Q: What does r2SCAN+U give for Mg3FeO4 [Pm-3m]?
A: The maximum atomic magnetic moment μ_max is 3.41 μ_B, the saturation magnetic polarisation Js is 0.00 T and the energy change from FM to the most stable non-FM ordering is -87 meV per magnetic atom.

Q: What does HSE06 give for SnNi8Pb7I8O48 [C2] (remark: the magnetic order is undecided)?
A: The maximum atomic magnetic moment μ_max is 1.71 μ_B, the saturation magnetic polarisation Js is 0.00 T and the energy change from FM to the most stable non-FM ordering is -1 meV per magnetic atom.

Task: estimate the r²SCAN result for CoIr2Te6 [C2/m] (remark: the magnetic order is undecided).
Answer: maximum atomic magnetic moment μ_max 0.90 μ_B, saturation magnetic polarisation Js 0.03 T, abs(P(EF)) 13 % and energy change from FM to the most stable non-FM ordering 1 meV per magnetic atom

Q: What does r2SCAN+U give for Sr3Co2O6 [C2/c]?
A: The maximum atomic magnetic moment μ_max is 2.94 μ_B, the saturation magnetic polarisation Js is 0.00 T and the energy change from FM to the most stable non-FM ordering is -1 meV per magnetic atom.
Measurements on Sr3Co2O6 (R-3c) find a saturation moment per atom of 0.4091 μB (powder, in a saturating field, SQUID magnetometry).

Q: What does r2SCAN+U give for Al7Cu4GeO16 [P2/m] (remark: the magnetic order is undecided)?
A: The maximum atomic magnetic moment μ_max is 0.59 μ_B, the saturation magnetic polarisation Js is 0.00 T, the abs(P(EF)) is 0.00 % and the energy change from FM to the most stable non-FM ordering is -1 meV per magnetic atom.

Q: What does r²SCAN give for Sc8MnGd7O16 [R-3m] (remark: the magnetic order is undecided)?
A: The maximum atomic magnetic moment μ_max is 6.88 μ_B, the saturation magnetic polarisation Js is 0.26 T, the abs(P(EF)) is 18 % and the energy change from FM to the most stable non-FM ordering is -8 meV per magnetic atom.

Q: What does r²SCAN give for AlFeNb6 [Pm-3]?
A: The maximum atomic magnetic moment μ_max is 2.44 μ_B, the saturation magnetic polarisation Js is 0.00 T, the abs(P(EF)) is 0.00 % and the energy change from FM to the most stable non-FM ordering is -72 meV per magnetic atom.

Task: estimate the r²SCAN result for orthorhombic bismuth ferrite.
Answer: maximum atomic magnetic moment μ_max 3.82 μ_B, saturation magnetic polarisation Js 0.00 T and energy change from FM to the most stable non-FM ordering -263 meV per magnetic atom
Measurements on BiFeO3 (R3c) find a saturation magnetisation of 0.03213 T (298 K, weak ferromagnetism of thin film, fields up to 10 kOe, VSM). Measurements on BiFeO3 (rhombohedrally distorted perovskite, R3c) find an ordered moment of 4.11 μB (single crystal, for Fe).

Q: What does r²SCAN give for trigonal Cr5S6?
A: The maximum atomic magnetic moment μ_max is 3.41 μ_B, the saturation magnetic polarisation Js is 0.22 T, the abs(P(EF)) is 13 % and the energy change from FM to the most stable non-FM ordering is -34 meV per magnetic atom.
Experiment gives it an ordered moment of 2.77 μB (for Cr, 4.2 K, Cr II site) and a saturation moment per atom of 0.05 μB (ordered NiAs type, maximum value, in ferrimagnetic state above 158 K).

Q: What does r²SCAN give for FeTa8 [R-3]?
A: The maximum atomic magnetic moment μ_max is 1.71 μ_B, the saturation magnetic polarisation Js is 0.00 T, the abs(P(EF)) is 0.00 % and the energy change from FM to the most stable non-FM ordering is -24 meV per magnetic atom.

Task: estimate the r²SCAN result for La2Rh4SnSb3 [P-4m2] (remark: the magnetic order is undecided).
Answer: maximum atomic magnetic moment μ_max 0.38 μ_B, saturation magnetic polarisation Js 0.04 T, abs(P(EF)) 9 % and energy change from FM to the most stable non-FM ordering 1 meV per magnetic atom

Q: What does r²SCAN give for CoTl2F4 [I4/mmm]?
A: The maximum atomic magnetic moment μ_max is 2.57 μ_B, the saturation magnetic polarisation Js is 0.00 T and the energy change from FM to the most stable non-FM ordering is -52 meV per magnetic atom.